crystal & symmetry & case & experiment & functional & remark & result \\
\hline
layered Ruddlesden-Popper perovskite Ca3Ti2O7 & - & Cmc2_1 (No. 36), relaxed to zero stress, a ≤ b along the ideal RP parent axes & - & LDA & not checked against measurements; the cell is polar, so this may be a frozen ferroelectric's response & ionic dipole moment per unit volume from formal charges 12.8 μC/cm2 \\
hexagonal La2O3 & P-3m1, no. 164 & Al_i defect, μi = μi(pure element) for every species & - & HSE06 & a lower state may be missing; not checked against measurements & formation energy (EF = Eg/2) -0.46 eV; most stable charge state with the Fermi level at midgap 3 e; E_f(q = +3, EF = E_VBM) -8.37 eV \\
amorphous multicomponent oxide with In, Ga and Zn cations in a mole ratio of 3:1:2 & - & O atom (neighbours Ga at 1.86 Å (which has 5 O), Zn at 1.96 Å (4 O), In at 2.08 Å (6 O); 2.16 Å from the defect) at an O vacancy (charge +2; the missing O was bonded to 2 In and 1 Ga; nearest metals In at 2.2 Å, In at 2.5 Å, Ga at 3.0 Å, Ga at 3.1 Å and In at 3.3 Å), convolved with a 1 eV broadening function, energies calibrated on the observed peak of ZnO & - & r2SCAN with a full core hole & not checked against measurements; a learned potential made the glass; includes a lasting rearrangement of the glass & X-ray absorption cross-section σ at O K-edge peak 1 of 2 0.99 Mb; O K-edge XAS intensity at the top of peak 2 of 2 (as a cross section) 0.74 Mb \\
aqueous [Cu(C2O4)(H2O)]⁻ & - & distorted T-shaped, singlet, ligand bound by 2 carboxyl O; ligand, in any protonation state: oxalate & - & ωB97M-V/SMD//B3LYP-D4 with no outer waters & - & WBI_min(Cu–O_carboxyl) 0.08; highest Cu–O(carboxyl) Wiberg bond order 0.18; Wiberg bond index between copper and the aqua ligand 0.17 \\
silver subfluoride (Ag2F) & P-3m1 & r2SCAN structure & - & r2SCAN with spin–orbit coupling + Boltzmann transport with a constant mean free path & the same calculation in r2SCAN missed its lab check; so anisotropic that a polycrystal's value can lie far from the mean & ordinary Hall coefficient R0 at 295 K in a weak field parallel to a (negative for electron-like carriers) -1.58 ×10⁻¹⁰ m³/C; 295 K low-field ordinary Hall coefficient (B along c, electrons negative, holes positive) -2.72 ×10⁻¹⁰ m³/C; ordinary Hall effect (OHE) coefficient averaged over orientations at 295 K (weak field, negative for electrons) -1.96 ×10⁻¹⁰ m³/C \\
Sn in place of one Ni atom in the top plane of the Ni-terminated δ-Ni2Si(100) surface & - & axes b < a < c & - & RPBE on rescaled rev-vdW-DF2 geometries & the same calculation in rev-vdW-DF2 missed its lab check on pure metals & E_segr from a like site at 4.4 Å depth to this site (negative if exothermic) -3.46 eV \\
amorphous Al2O3 film surface with an areal OH density of 7.2/nm² & - & reaction PH3 → PH2* + H*, surface cell area 1.11 nm², p = 10 Pa & - & transition-state theory on HSE06-D3(BJ)//r2SCAN+rVV10 & r2SCAN+rVV10 missed its lab check on sticking probabilities; includes a surface proton's move; one patch of a glass that a learned potential made; the slab has a lower form; with estimated vibrations & log10[k(250 °C)/s⁻¹] for the adsorbed precursor state reacting -10.6 \\
clean GaN(10-10) & - & etch step *GaCl + HCl(g) → *GaCl-Cl + H (on 1 N) (HCl splitting its H-Cl bond; once the site has reacted with 1 HCl), lateral cell size: 0.99 nm² & - & r2SCAN+rVV10 & - & ZPE correction to the reactant adsorption energy 0.03 eV \\
the gas-phase dissociation GaMeF2 → GaF2 + CH3 & - & - & - & ωB97M-V//ωB97X-D3(BJ) & not checked against measurements & bond cleavage energy at 0 K 3.32 eV \\
[Sn(OH)6]²⁻ in aqueous solution & - & six-coordinate octahedral, total spin 0 & - & B3LYP-D4/C-PCM with no outer waters & - & largest harmonic vibrational wave number ν̃ 3801 cm^-1 \\
underdense amorphous InGaZnO4 of density 5.24 g/cm³ & - & H atom (neighbours Ga at 1.61 Å (which has 4 O), Ga at 1.79 Å (4 O); nearest O at 2.26 and 2.41 Å) at interstitial H (charge -1; as H on metal; nearest metals Ga at 1.6 Å, Ga at 1.8 Å, Ga at 2.6 Å, Zn at 2.7 Å and Zn at 3.4 Å) & - & HSE06 on r2SCAN geometries & such values missed their lab check, which had only other elements; a learned potential made the glass; usually not the lowest form at this charge & C_Q(²H) 0.063 MHz; η (EFG) 0.63 \\
C2H6 adsorbed on Ti5Si3(0001) exposing both Si and Ti atoms & - & - & - & optB88-vdW//rev-vdW-DF2 & the same calculation in rev-vdW-DF2 missed its lab check on binding energies; the program warned about an electronic state & harmonic Gibbs free energy of adsorption at 10 Pa and 200 °C 0.66 eV; harmonic Gibbs free energy of adsorption at 10 Pa and 300 °C 0.87 eV; harmonic Gibbs free energy of adsorption at 10 Pa and 400 °C 1.08 eV \\
B2 HfRu & - & - & a = 3.225 Å (diffraction) & r2SCAN & - & unit-cell parameter a 3.230 Å \\
BH* → B* + H* on Cu(111) & - & - & - & harmonic transition-state theory on optB88-vdW//rev-vdW-DF2 & the same calculation in rev-vdW-DF2 missed its lab check on barriers & log10 of the rate constant of the forward reaction in s⁻¹ at 200 °C -1.5; log10 of the rate constant of the forward reaction in s⁻¹ at 300 °C 1.0; log10 of the rate constant of the forward reaction in s⁻¹ at 400 °C 2.8; base-10 logarithm of the per-site reverse rate constant in s⁻¹ at 300 °C and unit coverages 10.1 \\
polar orthorhombic (Pca21) ZrO2 with Ga on 3.12% of the cation sites and F on 1.56% of the anion sites & - & relaxed lattice parameters and positions (zero stress), one Zr31GaO63F SQS, no configurational averaging & - & r2SCAN+rVV10 & - & cell volume normalized per cation site 33.86 Å^3; average polar anion displacement relative to the fluorite structure 0.272 Å \\
gaseous W(O)Me2 & - & name: dimethyloxotungsten & - & ωB97M-V//ωB97X-D3(BJ) & a ground state's spin is unsure & energy of the optimised cation relative to the vertically ionised molecule -1.02 eV; E(anion//anion) − E(anion//neutral) -0.01 eV \\
[GeF2(OH)4]²⁻ in aqueous solution & - & six-coordinate octahedral, total spin 0 & - & B3LYP-D4/C-PCM with no outer waters & - & minimum bond length r_min(Ge–F) 1.880 Å; Ge–F bond length (max) 1.893 Å; minimum Ge–OH bond distance 1.890 Å; longest Ge–O(hydroxo) distance 1.905 Å \\
aqueous [Ag(C2H3O2)(H2O)2] & - & distorted T-shaped, singlet, ligand bound by 1 carboxyl O; ligand, in any protonation state: acetate & - & ωB97M-V/SMD//B3LYP-D4 with no outer waters & - & IAO charge on Ag 0.72 e; intrinsic atomic orbital charge on the acetate ligand -0.84 e; average intrinsic atomic orbital (IAO) charge per coordinated water molecule 0.06 e; maximum hydrogen IAO charge 0.433 e \\
AlH3(N(CH3)3) adsorbed on Mo(110) & - & - & - & detailed balance with unit sticking on r2SCAN+rVV10//rev-vdW-DF2 & the same calculation in rev-vdW-DF2 missed its lab check on binding energies; some starts fell apart, so it may be short-lived & base-10 logarithm of the desorption rate constant in s⁻¹ at 200 °C -24.0; base-10 logarithm of the desorption rate constant in s⁻¹ at 300 °C -16.8; base-10 logarithm of the desorption rate constant in s⁻¹ at 400 °C -11.8 \\
2H-AlN & - & Ga_Al defect, charge state q = 0 & - & PBEsol & - & d(Ga–N) for the 3 closest N atoms 1.94 Å; Ga–N bond-stretching force constant (3 nearest N neighbours) 8.2 eV/Å²; interatomic distance r(Ga–N) to the 4th closest N atom 1.95 Å; bond-stretching force constant k between Ga and its 4th closest N atom 7.4 eV/Å² \\
gas-phase reaction MoOCl4 + B(OH)(OSiH3)2 → Mo(OB(OSiH3)2)(OH)Cl4 & - & second reactant: a molecular model of boron's hydroxyl; surface modeled: silica & - & r2SCAN-D4//ωB97X-D3(BJ) & not checked against measurements & enthalpy change from reactants to products at 298 K 44.8 kJ mol⁻¹ \\
LuMo6S8 & R-3 & r2SCAN structure & - & r2SCAN with spin–orbit coupling & - & ballistic conductance per unit area across the (0001) plane 0.252 ×10¹⁵ S/m²; ballistic conductance per unit area across the (10-10) plane 0.0907 ×10¹⁵ S/m²; ballistic conductance per unit area across the (11-20) plane 0.0907 ×10¹⁵ S/m²; ballistic conductance per unit area across the (10-11) plane 0.164 ×10¹⁵ S/m² \\
α-quartz SiO2(10-10) with 7.6 vicinal silanols per nm² & - & - & - & r2SCAN ΔSCF on r2SCAN+rVV10 geometries & its lab check passed, but had no case like this & Si 2p3/2 binding energy (interior line, about 5 Å deep, referenced to the vacuum level, calibrated to one measured line) 108.79 eV; O 1s binding energy (interior line, about 5 Å deep, referenced to the vacuum level, calibrated to one measured line) 538.12 eV \\
V_O in amorphous In-Ga-Zn-O (In:Ga:Zn = 5:1:6 at. ratio) & - & electron chemical potential at the CBM, ½O2 as the reservoir & - & DD-PBE0 & a learned potential made the glass; not checked against measurements & formation energy standard deviation among defect sites, charge +2 0.62 eV \\
Lu(OH)2⁻ + OH channel of dissociative attachment to Lu(OH)3 in the gas phase & - & - & - & r2SCAN-D4//ωB97X-D3(BJ) & not checked against measurements & 0 K thermochemical limit for the reaction 4.29 eV \\
TiCl4-adsorbed hydroxylated anatase TiO2 (001) surface, 4.7 terminal OH groups/nm² & - & undissociated, 0.78 molecules/nm² & - & ωB97M-V//r2SCAN+rVV10 & not checked against measurements; the real surface's reconstruction is left out; a bond of the surface opens & energy of adsorption, negative when adsorption is favorable -1.66 eV \\
a shorted capacitor of wurtzite Al0.67Sc0.33N (0001) between Pt(111) electrodes & - & 8 cation planes thick, ordered alloy with zigzag chains of the rarer cation, fcc Pt strained to fit the film, abrupt single-domain model, with Si in place of all the outermost cations at its top interface, polarized toward the top interface & - & HSE06 band edges on the r2SCAN+rVV10 line-up & this method missed its lab check; an electrode reconstructed & n-type SBH (polarization away from the interface) 2.05 eV; n-type SBH (polarization into the interface) 2.78 eV; hole barrier height for polarization directed away from the interface 2.10 eV; p-type SBH (polarization into the interface) 1.36 eV \\
RhCl(CO)2 on Rh(111) & - & - & - & r2SCAN+rVV10//rev-vdW-DF2 & the same calculation in rev-vdW-DF2 missed its lab check; the slab's lower magnetic state isn't used & Ead (negative = bound) -4.14 eV; formation energy relative to Rh(s), CH4(g), H2O(g), HCl(g) and H2(g) 1.51 eV \\
TiF4/purge/SiH2I2/purge sequence for thermal TiSi2 ALD on C54-TiSi2(111) with Si termination & - & doses: 10 Pa for 2 s then 100 Pa for 10 s, with 5 s purges & - & a mean-field microkinetic model on r2SCAN+rVV10//rev-vdW-DF2 (worse than guessing on published processes) & this model missed its lab check; some by-products' volatility is assumed; saturation is unsure, as dense layers rebuild the surface; no growth of TiSi2; that may be false, as this functional puts deposition too far uphill & net Si deposition per ALD cycle at 100 °C 0.020 atoms/nm²; net Ti deposition per ALD cycle at 100 °C 0.010 atoms/nm² \\
BaPtAs2 & Cmcm, no. 63 & r2SCAN-optimized geometry with lattice parameters c < a < b & - & r2SCAN with spin–orbit coupling + Boltzmann transport with a constant relaxation time & the same calculation in r2SCAN missed its lab check on Hall coefficients for a constant mean free path; so anisotropic that a polycrystal's value can lie far from the mean & ordinary Hall coefficient R0 at 295 K in a weak field parallel to a (negative for electron-like carriers) -3.53 ×10⁻¹⁰ m³/C; initial slope dρ_H/dB of the ordinary Hall resistivity for B ∥ b at 295 K (negative if electron-like) 0.968 ×10⁻¹⁰ m³/C; 295 K low-field ordinary Hall coefficient (B along c, electrons negative, holes positive) 7.43 ×10⁻¹⁰ m³/C; ordinary Hall effect (OHE) coefficient averaged over orientations at 295 K (weak field, negative for electrons) 1.62 ×10⁻¹⁰ m³/C \\
NH2NH on Cp-precovered Ru(0001) (1.9 Cp/nm²) & - & periodic surface cell of 1.59 square nanometres & - & rev-vdW-DF2 & - & total net Bader charge summed over the adsorbate atoms -0.32 e; work-function difference between the surface with and without the adsorbate -0.37 eV; harmonic ν_max of the adsorbate 3346 cm^-1 \\
substitutional Si on Co sites at the CoSi(001)/TiN(111) interface (B20 CoSi, N-terminated TiN) & - & antisite areal density 1/1.15 nm⁻², 6:15 coincidence-site supercell, twisted by 0°, with 1.5% and -2.4% strain on TiN & - & r2SCAN & this method missed its lab check; an idealized interface, with no sites tried inside the TiN; may not be fully relaxed; the host has moments that may be an artifact; the interface was relaxed in a higher electronic state & Rice–Wang change in the work of separation per antisite atom on the CoSi fracture surface (negative if embrittling) 0.57 eV; areal change in work of separation, antisite atom on the CoSi fracture surface 0.08 J m-2 \\